Simulation summary

Task: estimate the r2SCAN+D3(BJ) result for TiWS₂Se₂ (P6̄m2, no. 187) (biaxial ε∥ = -1.2%, (0001) plane).
Answer: cell volume per atom 19 Å3/atom

Q: What does SevenNet-0 (machine-learned potential) give for Ni₂Au₃Ba (P6/mmm, no. 191)?
A: The cell volume per atom is 19 Å3/atom.

Q: What does r2SCAN+rVV10 give for Co₂Cr (Cmcm, no. 63) (biaxial ε∥ = +2%, (001) plane)?
A: The cell volume per atom is 10 Å3/atom.

Q: What does DFT (r2SCAN) give for BaSrBi4O12 (C2/m) (-1.6% biaxial strain in the (001) plane)?
A: The cell volume per atom is 17 Å3/atom.

Q: What does PET-OMAD-S (machine-learned potential) give for Ca2Fe2Pb2C (C2/m) (-1.5% biaxial strain in the (001) plane)?
A: The cell volume per atom is 19 Å3/atom.

Q: What does PET-OMAD-S (machine-learned potential) give for ordered PbS₀.₂₅Se₀.₅Te₀.₂₅ (Imma, no. 74) (Imma atomic arrangement with 62% mixed pairs)?
A: The cell volume per atom is 29 Å3/atom.

Q: What does DFT-PBEsol give for SnAlPd₂ (P2₁/c, no. 14) (uniaxially strained by -2.4% along [001])?
A: The cell volume per atom is 17 Å3/atom.

Task: estimate the DFT (r2SCAN) result for MgCa₅Te₅S (Cm, no. 8) (biaxial ε∥ = -0.75%, (100) plane).
Answer: cell volume per atom 30 Å3/atom

Task: estimate the r2SCAN+rVV10 result for UNi2In (Fm-3m) (+2.4% biaxial strain in the (001) plane).
Answer: cell volume per atom 17 Å3/atom

Task: estimate the EAM (force field) result for Au₂AgPd₄ (C2, no. 5) (atomic ordering with Imm2 symmetry).
Answer: cell volume per atom 16 Å3/atom

Q: What does PET-MAD-S 1.6 (machine-learned potential) give for gamma-trititanium pentoxide (uniaxially strained by -2.4% along [100])?
A: The cell volume per atom is 10 Å3/atom.
In experiments on unstrained Ti3O5 (C2/c), the volume is 10.68 Å³/atom (300 K, diffraction).

Task: estimate the BLYP result for K₂Mg₂SbBi (P4mm, no. 99).
Answer: cell volume per atom 35 Å3/atom